mBEEF run on AlInAsSb (space group P2_1/m), keeping the InAlPSb lattice finished: DOS near E_F (about ±0.2 eV) = 0.326 states/eV per atom
rVV10 run on hafnium zirconium platinum selenide (HfZrPtSe6) (space group Cm) finished: lowest zone-center optical phonon frequency (negative if imaginary) = 45.31 cm⁻¹
PET-OMat-S (machine-learned potential) run on rubidium chromium selenide (RbCrSe2) (space group R-3m) finished: formation enthalpy = -0.79 eV per atom
r²SCANh run on davemaoite (monocalcium silicate) (space group Pm-3m), -0.75% (001) biaxial strain finished: volume = 9.0 Å^3/atom; vs lab value: unstrained CaSiO3 (P-1): volume = 13.26 Å³/atom (diffraction)
evGW@r²SCAN run on ZnBeSeTe (space group Pmm2), -1% (010) biaxial strain finished: calculated bandgap = 2.77 eV
rigid-ion Morse (force field) run on Sr2CaSn3O9 (space group Pm) finished: volume = 13.0 Å^3/atom
SCAN run on Al2In3PSb4 (space group C2), +1.5% (001) biaxial strain finished: conduction-band effective mass = 0.04 m_0
GGA-PBEsol run on NbZn4 intermetallic (space group R-3m) finished: volume = 14.9 Å^3/atom
GGA-PBEsol run on calcium platinum aluminum silicide (CaPt2AlSi) (space group P4/nmm) (remark: doubtful) finished: isotropic Young's modulus in the Voigt–Reuss–Hill (VRH) scheme = 53.82 GPa, v_t (polycrystal) = 1.436 km/s, Debye temperature from elastic constants = 186.6 K
DFT-LDA run on CsHg (space group Pm-3m) (remark: doubtful: it includes the strain energy of another functional's geometry) finished: ΔE (vs. P-1 phase) = 70.66 meV/atom
GGA-PBEsol run on MgCd4Te5 (space group R3m) finished: formation enthalpy = -0.47 eV per atom
r2SCAN meta-GGA run on sodium lithium zinc sulfide (NaLiZnS2) (space group P3m1) finished: formation enthalpy = -1.27 eV per atom